Calculated properties

With r2SCAN+D3(BJ), we obtain for TaNb2S3Se3 (P3m1) an average volume per atom of 20.6 Å3/atom.

Calculations on bismuth tetroxide (Fm-3m) with MACE-MPA-0 (machine-learned potential) yield an average volume per atom of 14.2 Å3/atom. Measurements on BiO2 (P21/m) find a volume of 23.80 Å³/atom (298 K, diffraction).